Calculated properties

Task: estimate the GGA-PBEsol result for Zn substituting for Ga in a sheet of InGa2Al3Te6 (1 in 6) (remark: doubtful).
Answer: electron work function 4.71 eV

Task: estimate the B3LYP result for Au substituting for Mg (site 3 of 5) in Mg5ZnO6 (Amm2) (1 in 20).
Answer: calculated E$_{gap}$ (HOMO-LUMO) 2.199 eV, net spin magnetic moment per cell 1 μB and highest spin moment of any atom 0.444 μB

Task: estimate the GGA-PBEsol result for the P$_\text{Se}$ defect (site 2 of 5) in Mo$_{4}$Se$_{5}$S$_{3}$ (No. 8) (dopant: P, 10%).
Answer: calculated width of the largest electronic gap close to E$_{F}$ 0.330 eV and calculated E$_{gap}$ (HOMO-LUMO) 0.000 eV

Q: What does r2SCAN+rVV10 give for SbI$_{3}$Cl$_{7}$F (No. 1) (remark: doubtful: it includes the strain energy of another functional's geometry)?
A: The energy of mixing ΔE$_{mix}$ (reference states: SbI$_{3}$Cl$_{8}$ and SbI$_{3}$F$_{8}$, both in space group P$\bar{1}$) is -5.939 meV atom⁻¹.

Q: What does rev-vdW-DF2 give for the Zr$_\text{Sn}$ defect in TiSn$_{2}$S$_{6}$ (No. 164) (substitution level 1/8)?
A: The substitution energy E$_{sub}$ is -2.94 eV.

Q: What does LDA give for an atomically thin sheet of gamma-GaSe (1-layer-thick film)?
A: The electron affinity χ is 3.94 eV.
When GaSe (phase not stated) is measured, the electron affinity is 3.35 eV.

Q: What does HSE06@PBE give for the (111) facet of cubic CdF$_{2}$ (6.3 Å slab)?
A: The calculated E$_{g}$ (direct) is 5.473 eV.
When bulk CdF2 (Fm-3m) is measured, the smallest direct gap is 8.7 eV.

Task: estimate the PBE0 result for B substituting for Ge (6-fold site) in Ge3Si3N8 (Imm2) (1 in 6) (remark: doubtful: the k-mesh, or the interpolation on it, may be too coarse).
Answer: calculated width of the largest electronic gap close to E$_{F}$ 2.164 eV and calculated E$_{gap}$ (HOMO-LUMO) 0.000 eV

Q: What does GGA-PBE give for SnGe$_{2}$Si$_{5}$C$_{4}$ (No. 6)?
A: The enthalpy of formation is 0.55 eV atom⁻¹.

Task: estimate the GGA-PBEsol result for the (111) facet of vacancy-ordered double perovskite Cs$_{2}$TeCl$_{6}$ (No. 225) (12.5 Å slab).
Answer: calculated bandgap energy 2.78 eV
In the lab, bulk Cs2TeCl6 (Fm-3m) shows an optical gap of 2.51 eV (powder, optical absorption edge).

Q: What does LDA give for the (001) facet of GeSiO$_{4}$ (No. 113) (11.1 Å slab)?
A: The nearest-neighbor distance averaged over all atoms is 1.785 Å, the distance between the top and bottom atomic planes of the slab is 9.884 Å and the minimum interatomic distance is 1.738 Å.

Task: estimate the PBE+D3(BJ) result for the Ga$_\text{Zn}$ defect in Mg$_{3}$Zn$_{2}$O$_{5}$ (No. 166) (substitution level 1/8) (remark: doubtful: it includes the strain energy of another functional's geometry).
Answer: substitution energy E$_{sub}$ 1.13 eV

Q: What does BLYP give for a film with its surfaces parallel to the (111) planes of Rb$_{2}$SbCl$_{6}$ (thickness ≈ 12 Å, Cs substituted for the outermost Rb)?
A: The electron work function is 4.87 eV.

Task: estimate the GGA-PBEsol result for a film with its surfaces parallel to the (111) planes of Mg$_{3}$Sc (roughly 8 angstroms thick).
Answer: electron work function 3.72 eV

Q: What does GGA-PBEsol give for NaAlGe (No. 129)?
A: The enthalpy of formation is -0.19 eV atom⁻¹.

Task: estimate the GGA-PBEsol result for the (001) facet of LiCoAs (No. 129) (12.1 Å slab).
Answer: electron work function 2.97 eV